Simulation summary

cubic ZrOS | PET-OMAD-S (machine-learned potential) | mean atomic volume 15.2 A^3/atom; vs measured: volume 15.40 Å³/atom (diffraction)
Sc3In2Al3N8 (Cm), Cm order with 50% unlike pairs | PET-OMAD-S+D3(BJ) (machine-learned potential) | mean atomic volume 10.3 A^3/atom
Sr2TiNbO6 (P4/mmm), +1.2% uniaxial strain along [001] | PET-MAD-S 1.6 (machine-learned potential) | mean atomic volume 12.7 A^3/atom
SrSi2 (R-3m) | DFT-PBEsol | mean atomic volume 24.3 A^3/atom; vs measured: SrSi2 (P4332): volume 23.26 Å³/atom (diffraction)
Mn2CoNiSb2 (R3m) | MACE-MPA-0 (machine-learned potential) | mean atomic volume 17.0 A^3/atom
B2 AlNi (Pm-3m), +3% biaxial strain in the (111) plane | EAM (force field) | mean atomic volume 11.9 A^3/atom; vs measured: unstrained AlNi (Pm-3m): volume 11.96 Å³/atom (diffraction)
Sr2ZrTiO6 (P4/mcc), +3% biaxial strain in the (001) plane | rigid-ion Morse (force field) (remark: doubtful) | mean atomic volume 13.7 A^3/atom
GeSi2 (P-3m1) | GFN1-xTB (tight binding) | mean atomic volume 22.8 A^3/atom
LiInSe2 (Pna21) | DFT-PBEsol | mean atomic volume 25.9 A^3/atom
Ge7Si3 (R3m) | PET-OMat-S (machine-learned potential) | mean atomic volume 22.7 A^3/atom
CrCoCuPb (F-43m) | DFT-PBE (remark: doubtful) | mean atomic volume 15.2 A^3/atom
Ba2PbSnO6 (P4/mmm) | MACE-MPA-0 (machine-learned potential) | mean atomic volume 15.6 A^3/atom
Nb4S3Se4Te (P3m1) | rev-vdW-DF2 | mean atomic volume 21.6 A^3/atom
TiFe3O6 (R3), +2% biaxial strain in the (0001) plane | DFT-PBE | mean atomic volume 10.6 A^3/atom
Hg2ZnTe3 (P3m1) | MACE-MPA-0 (machine-learned potential) | mean atomic volume 34.5 A^3/atom
Al5GaP6 (P31m), -0.8% biaxial strain in the (0001) plane | DFT-PBE | mean atomic volume 20.6 A^3/atom
InAlN2 (P3m1) | DFT-PBE | mean atomic volume 13.3 A^3/atom
InAlTe2 (R-3m), +2.4% uniaxial strain along [11-20] | PET-MAD-S 1.6 (machine-learned potential) | mean atomic volume 28.8 A^3/atom
MnPdCoPt5 (Pmm2) | PET-OMat-S (machine-learned potential) | mean atomic volume 14.8 A^3/atom
wurtzite HgS (P63mc), -3.6% uniaxial strain along [11-20] | Stillinger-Weber (force field) | mean atomic volume 24.8 A^3/atom; vs measured: unstrained HgS (F-43m): volume 25.05 Å³/atom (diffraction)
HgIn2Te4 (Ama2) | DFT-r2SCAN | mean atomic volume 36.4 A^3/atom; vs measured: HgIn2Te4 (I-4): volume 33.81 Å³/atom (diffraction)
Rb3Bi (Fm-3m), at 2 GPa | DFT-PBEsol | mean atomic volume 38.7 A^3/atom
MgZnO2 (Cmmm), -0.8% biaxial strain in the (001) plane | DFT-PBE | mean atomic volume 12.7 A^3/atom
TiTaO4 (I-4m2), -2% uniaxial strain along [100] | MACE-MPA-0 (machine-learned potential) | mean atomic volume 12.5 A^3/atom
Cd4SeTe3 (P4/mmm) | PET-OMat-S (machine-learned potential) | mean atomic volume 27.6 A^3/atom
Nb2AsP (Cc), -1.6% biaxial strain in the (001) plane | DFT-r2SCAN | mean atomic volume 16.5 A^3/atom
Ta3NbS7Se (P3m1), +1.5% biaxial strain in the (0001) plane | PBE+D3(BJ) | mean atomic volume 19.1 A^3/atom
Y2ScInN4 (Cm) | PET-OMAD-S (machine-learned potential) | mean atomic volume 13.1 A^3/atom
tetragonal BaPbO3 (I4/mcm) | DFT-r2SCAN | mean atomic volume 15.8 A^3/atom; vs measured: BaPbO3 (C2/m): volume 15.47 Å³/atom (diffraction)
MnB2 (P6/mmm) | DFT-r2SCAN (remark: not the ground state; doubtful) | mean atomic volume 8.0 A^3/atom; vs measured: volume 7.93 Å³/atom (diffraction)
TaVH (Cm), -1% biaxial strain in the (001) plane | PET-OMat-S (machine-learned potential) | mean atomic volume 11.4 A^3/atom
Sn3TiS2Se6 (P-3m1) | PBE+D3(BJ) | mean atomic volume 23.7 A^3/atom